In the lab, Sr2NiMoO6 (I4/m) shows a volume of 12.16 Å³/atom (diffraction). PET-OMat-S (machine-learned potential) gives strontium nickel molybdate (Sr2NiMoO6) in I4/m a volume of 12.6 Å³/atom.

PET-OMat-S (machine-learned potential) gives Ge3Si3N8 in Pm a volume of 11.6 Å³/atom.

vdW-DF-cx gives SnSSe in P-3m1 (-1.6% biaxial strain in the (0001) plane) a volume of 24.4 Å³/atom.

DFT (PBE) predicts that In8N5P3 in P3m1 has a volume of 19.5 Å³/atom.

Experimentally, FePt (P4/mmm) has a volume of 13.80 Å³/atom (diffraction). EAM (force field) predicts that fct FePt has a volume of 12.8 Å³/atom.

When GaN (P63mc) is measured, the volume is 11.52 Å³/atom (diffraction). DFT-LDA predicts that wurtzite gallium nitride has a volume of 11.2 Å³/atom.

As measured, Nb3Si (Pm-3m) has a volume of 18.79 Å³/atom (diffraction). r2SCAN meta-GGA predicts that Nb3Si in Pm-3m has a volume of 16.7 Å³/atom.

DFT-LDA gives Hg2STe in R3m (+0.75% uniaxial strain along [11-20]) a volume of 28.9 Å³/atom.

DFT (PBEsol) gives FeMoPSb in P3m1 a volume of 15.2 Å³/atom.

DFT (PBEsol) gives Ni3Mn3AsP2 in P-6 a volume of 11.4 Å³/atom.

DFT (PBEsol) predicts that Sn4S2TeSe in Pm (at 6 GPa) has a volume of 23.4 Å³/atom.

In experiments on La (Fm-3m), the volume is 37.03 Å³/atom (diffraction). rSCAN predicts that γ-lanthanum has a volume of 38.4 Å³/atom.

WC predicts that ZrGe2N4 in R3m has a volume of 11.6 Å³/atom.

DFT (PBEsol) predicts that HfVCN in P4/mmm has a volume of 10.4 Å³/atom.

SevenNet-0 (machine-learned potential) predicts that Ge3P4 in Fd-3m has a volume of 19.5 Å³/atom.

DFT (PBEsol) predicts that HgMg7Se6Te2 in Amm2 has a volume of 28.1 Å³/atom.

rev-vdW-DF2 predicts that B2NP in P-6m2 has a volume of 12.3 Å³/atom.

SevenNet-l3i5 (machine-learned potential) predicts that L12-ordered Au3Ag (+0.5% biaxial strain in the (001) plane) has a volume of 18.1 Å³/atom.

SevenNet-l3i5 (machine-learned potential) predicts that NiScO3 in P4mm (remark: doubtful: it relaxed to a cell whose proportions differ from the given one's by over 8%) has a volume of 11.0 Å³/atom.

rigid-ion Morse (force field) gives zirconium titanate (ZrTiO4) in Cmmm (+1.2% biaxial strain in the (001) plane) a volume of 11.8 Å³/atom.

BLYP predicts that Sc2YN3 in I4/mmm (+2.4% biaxial strain in the (001) plane) has a volume of 13.5 Å³/atom.

r2SCAN meta-GGA predicts that Ga6N3P2As in P3m1 (-2.4% biaxial strain in the (0001) plane) has a volume of 15.4 Å³/atom.

PET-OMat-S (machine-learned potential) predicts that Ni2Co3Si10 in Immm (+1.2% uniaxial strain along [100]) has a volume of 13.0 Å³/atom.

GFN1-xTB (tight binding) gives MoNbSe4 in P-6m2 (at 4 GPa) a volume of 17.6 Å³/atom.